First-principles data

crystal	space group	case	method	result	measured
tetragonal HfSnO4	I4_1/amd, tetragonal	-	DFT-PBEsol	volumetric mass density 7.785 g/cm3; mean nearest-neighbor separation 1.967 Å; a 6.734 Å; c-axis lattice parameter 6.795 Å; average distance from the Sn site to its 4 nearest neighbors 1.942 Å	-
MgHg2S2Se	P3m1	-	DFT-PBE	volumetric mass density 5.866 g/cm3; mean nearest-neighbor separation 2.564 Å; a 4.240 Å; c-axis lattice parameter 20.68 Å; average distance from the Hg site to its 4 nearest neighbors 2.615 Å	-
trigonal ordered NbS0.5Se1.5	P3m1, trigonal	-	PBE+D3(BJ)	volumetric mass density 6.118 g/cm3; mean nearest-neighbor separation 2.549 Å; a 3.390 Å; c-axis lattice parameter 12.40 Å; average distance from the Nb site to its 6 nearest neighbors 2.561 Å	-
Ca2TiNiO6	P4/mmm	-	DFT-PBEsol	volumetric mass density 4.422 g/cm3; mean nearest-neighbor separation 2.009 Å; a 5.262 Å; c-axis lattice parameter 3.834 Å; average distance from the Ni site to its 6 nearest neighbors 1.851 Å	-
rhombohedral Sb2PAs	R3m, rhombohedral	-	DFT-PBE	volumetric mass density 5.052 g/cm3; mean nearest-neighbor separation 2.648 Å; a 4.893 Å; c-axis lattice parameter 16.62 Å; average distance from the Sb site to its 4 nearest neighbors 2.783 Å	-
tetragonal CdO (cadmium monoxide)	P4_2/mnm, tetragonal	-	DFT-PBEsol	volumetric mass density 6.260 g/cm3; mean nearest-neighbor separation 2.166 Å; a 6.117 Å; c-axis lattice parameter 3.641 Å; average distance from the Cd site to its 4 nearest neighbors 2.198 Å	CdO (Fm-3m): density = 8.11 g/cm³ (specific gravity)
Hf2Pt2S7Se	Cm	-	DFT-r2SCAN	volumetric mass density 6.754 g/cm3; mean nearest-neighbor separation 2.438 Å; a 12.09 Å; cell length b 7.329 Å; c-axis lattice parameter 7.229 Å; angle between the a and c axes of the conventional cell 126.2 deg	-
diamond cubic elemental silicon	Fd-3m, cubic	-	DFT-r2SCAN	volumetric mass density 2.318 g/cm3; mean nearest-neighbor separation 2.355 Å; a 5.440 Å; average distance from the Si site to its 4 nearest neighbors 2.355 Å	density = 2.33 g/cm³ (diamond type), a = 5.43 Å (298 K)
NbTi2VS8	P2/m	-	DFT-PBEsol	volumetric mass density 3.881 g/cm3; mean nearest-neighbor separation 2.362 Å; a 5.315 Å; cell length b 3.286 Å; c-axis lattice parameter 12.15 Å; angle between the a and c axes of the conventional cell 90.57 deg	-
monoclinic ZrSiO4 (zirconium(IV) silicate)	C2/m, monoclinic	-	DFT-PBEsol	volumetric mass density 4.190 g/cm3; mean nearest-neighbor separation 1.753 Å; a 12.23 Å; cell length b 3.726 Å; c-axis lattice parameter 6.928 Å; angle between the a and c axes of the conventional cell 113.0 deg	ZrSiO4 (zircon, I41/amd): density = 4.5 g/cm³ (approximate theoretical density)
monoclinic SiGeP2O	P2_1, monoclinic	-	DFT-r2SCAN	volumetric mass density 3.095 g/cm3; mean nearest-neighbor separation 1.917 Å; a 5.972 Å; cell length b 5.941 Å; c-axis lattice parameter 6.046 Å; angle between the a and c axes of the conventional cell 116.7 deg	-
Nb3Au	Pm-3n	-	DFT-PBE	volumetric mass density 11.03 g/cm3; mean nearest-neighbor separation 2.694 Å; a 5.233 Å; average distance from the Au site to its 12 nearest neighbors 2.925 Å	a = 5.2 Å (experimental value quoted from earlier compilations)
monoclinic HfNbV2O8	P2, monoclinic	AFM stacking of FM (001) layers	DFT-PBE	volumetric mass density 5.543 g/cm3; mean nearest-neighbor separation 1.953 Å	-
cubic CaTaO3	Pm-3m, cubic	uniaxially strained by -1.5% along [110]	DFT-PBEsol	volumetric mass density 7.067 g/cm3; mean nearest-neighbor separation 2.149 Å; minimum distance from Ca to its nearest neighbors 2.777 Å; distance from calcium to the furthest atom in its first coordination sphere 2.854 Å; average transverse strain 0.646 %	-
Ca5Bi3	P63/mcm	-	DFT-PBEsol	volumetric mass density 5.452 g/cm3; mean nearest-neighbor separation 3.179 Å; a 9.144 Å; c-axis lattice parameter 6.959 Å; average distance from the Ca site to the atoms in its nearest-neighbour shell 3.490 Å	-
B2 AgZn	-	under biaxial strain of -1.5% in the (001) plane	DFT-r2SCAN	volumetric mass density 9.272 g/cm3; mean nearest-neighbor separation 2.722 Å; minimum distance from Ag to its nearest neighbors 2.722 Å; distance from silver to the furthest atom in its first coordination sphere 2.722 Å; lattice strain Δd/d_0 of the (001) planes 2.847 %	-
orthorhombic MnPtPd2Co4	Pmmm, orthorhombic	-	DFT-PBE	volumetric mass density 11.07 g/cm3; mean nearest-neighbor separation 2.629 Å; a 3.721 Å; cell length b 3.741 Å; c-axis lattice parameter 7.528 Å; average distance from the Co site to its 12 nearest neighbors 2.646 Å	-
AgLiSO4	P63	-	DFT-PBE	volumetric mass density 3.720 g/cm3; mean nearest-neighbor separation 1.704 Å; a 5.055 Å; c-axis lattice parameter 8.506 Å; average distance from the Ag site to its 9 nearest neighbors 2.832 Å	-
trigonal In2GaSb3	P3m1, trigonal	-	DFT-PBE	volumetric mass density 5.352 g/cm3; mean nearest-neighbor separation 2.783 Å; a 4.597 Å; c-axis lattice parameter 11.27 Å; average distance from the Sb site to its 4 nearest neighbors 2.817 Å	-
orthorhombic AgCuIn2Se4	Fmm2, orthorhombic	-	DFT-PBE	volumetric mass density 5.487 g/cm3; mean nearest-neighbor separation 2.521 Å	-
monoclinic YGaScN3	Cm, monoclinic	-	DFT-PBEsol	volumetric mass density 4.844 g/cm3; mean nearest-neighbor separation 2.037 Å; a 6.135 Å; cell length b 10.73 Å; c-axis lattice parameter 5.116 Å; angle between the a and c axes of the conventional cell 90.01 deg	-
cubic Pd2AuHg	Fm-3m, cubic	-	DFT (LDA)	volumetric mass density 15.82 g/cm3; mean nearest-neighbor separation 2.750 Å; a 6.352 Å; average distance from the Hg site to its 8 nearest neighbors 2.750 Å	-
trigonal HfZrTaO6	P-3m1, trigonal	P-3m1 chemical order, 0% hetero-pairs	DFT-PBE	volumetric mass density 9.338 g/cm3; mean nearest-neighbor separation 2.173 Å; a 3.614 Å; c-axis lattice parameter 17.18 Å	-
tetragonal Mg2Cu3O5	I-4m2, tetragonal	pressure: 12 GPa	DFT-PBE	volumetric mass density 5.295 g/cm3; mean nearest-neighbor separation 1.940 Å; average distance from the Cu site to its 4 nearest neighbors 1.936 Å	-
tetragonal Cu2ZnTiS4	I-4, tetragonal	-	DFT-PBE	volumetric mass density 3.970 g/cm3; mean nearest-neighbor separation 2.315 Å; a 5.363 Å; c-axis lattice parameter 10.72 Å; average distance from the Ti site to its 4 nearest neighbors 2.308 Å	-
ZrTaGe2	Pmmm	-	DFT-PBE	volumetric mass density 9.553 g/cm3; mean nearest-neighbor separation 2.714 Å; a 3.801 Å; cell length b 3.876 Å; c-axis lattice parameter 4.926 Å; average distance from the Ge site to its 12 nearest neighbors 2.986 Å	-
Pd6Si2Ge	P-62c	-	DFT-PBEsol	volumetric mass density 10.01 g/cm3; mean nearest-neighbor separation 2.471 Å; a 6.532 Å; c-axis lattice parameter 6.891 Å	-
FePdAgIn	F-43m	-	DFT-PBEsol	volumetric mass density 10.05 g/cm3; mean nearest-neighbor separation 2.744 Å; a 6.336 Å; average distance from the Fe site to its 8 nearest neighbors 2.744 Å	-
rhombohedral GeBi2P2I2	R-3m, rhombohedral	-	rev-vdW-DF2	volumetric mass density 6.688 g/cm3; mean nearest-neighbor separation 2.927 Å; a 4.100 Å; c-axis lattice parameter 41.27 Å; average distance from the P site to its 6 nearest neighbors 2.802 Å	-
orthorhombic GeTeSe4	Cmmm, orthorhombic	pressure: 6 GPa	DFT-PBEsol	volumetric mass density 5.959 g/cm3; mean nearest-neighbor separation 2.542 Å; dilatation ΔV/V -8.960 %	-
cubic MoCoNi2	F-43m, cubic	-	DFT-PBE	volumetric mass density 9.446 g/cm3; mean nearest-neighbor separation 2.496 Å; a 5.764 Å; average distance from the Mo site to its 8 nearest neighbors 2.496 Å	-
tetragonal SrAg2As2	P4/nmm, tetragonal	-	DFT-PBEsol	volumetric mass density 7.003 g/cm3; mean nearest-neighbor separation 2.743 Å; a 4.380 Å; c-axis lattice parameter 11.20 Å; average distance from the Ag site to the atoms in its nearest-neighbour shell 2.658 Å	-